Formula  Symmetry  System  Method  Remark  Maximum zone-center phonon frequency (no LO-TO splitting) [cm-1]  observed
delafossite LuAgO2  R-3m  -  PET-OMat-S (machine-learned potential)  without LO-TO splitting  599  -
Al2NP  P3m1  in the Ga2NP lattice  MACE-MPA-0 (machine-learned potential)  without LO-TO splitting  592  -
CsCl-type VRu  -  +1% (001) biaxial strain  SevenNet-l3i5 (machine-learned potential)  without LO-TO splitting  34  -
wurtzite AlP  P63mc  +3% uniaxial strain along [11-20], other dimensions held  DFT-PBEsol  without LO-TO splitting  418  -
Pb2SeTe  R-3m  +0.5% (0001) biaxial strain  PET-OMat-S (machine-learned potential)  without LO-TO splitting  118  -
GeSi3  R3m  +1.5% biaxial strain in the (0001) plane  PET-MAD-S 1.6 (machine-learned potential)  without LO-TO splitting  480  Si0.75Ge0.25 (diamond-type random alloy, Fd-3m): highest zone-centre phonon = 502 cm⁻¹ (film, 300 K, Raman scattering)
Fe3RuPtNi  P4mm  -  SevenNet-l3i5 (machine-learned potential)  not the ground state; without LO-TO splitting  375  -
rutile SnO2  -  +1.5% uniaxial deformation along [100], cell otherwise fixed  PW91  without LO-TO splitting  705  unstrained SnO2 (rutile, P42/mnm): highest zone-centre phonon = 779.5 cm⁻¹ (powder, 80 K, Raman spectroscopy)
hcp Fe  -  -  DFT-PBE  doubtful; without LO-TO splitting  324  -
CuAu-I GaAlAs2  -  +2% uniaxial deformation along [001], cell otherwise fixed  GFN1-xTB (tight binding)  without LO-TO splitting  320  -
Ga4TeSe3  P3m1  -  PBE+D3(BJ)  without LO-TO splitting  302  -
LaHf2TaO8  I-4  -  MACE-MPA-0 (machine-learned potential)  without LO-TO splitting  784  -